DFT results

1. Z-phase TaCrN (P4/nmm): PET-OMat-S (machine-learned potential) atomic volume 11.2 Å³/atom
2. CaCdNb₄O₁₂ (C2/m): DFT (PBEsol) atomic volume 12.8 Å³/atom
3. Ru4RhNi (P3m1): DFT (r2SCAN) atomic volume 13.1 Å³/atom
4. gallium sesquisulfide (Cmc2₁): r2SCAN+D3(BJ) atomic volume 20.0 Å³/atom [observed: Ga2S3 (Cc): volume = 21.34 Å³/atom (294 K, diffraction)]
5. ZrInSb2 (Amm2): DFT (r2SCAN) atomic volume 25.1 Å³/atom
6. RhPSe (P2₁3): DFT (r2SCAN) atomic volume 16.5 Å³/atom
7. Rb₈SiGeO₈ (P1): DFT (r2SCAN) atomic volume 20.6 Å³/atom
8. Y₃CuAl₅ (P6̄2m): DFT (PBEsol) atomic volume 19.8 Å³/atom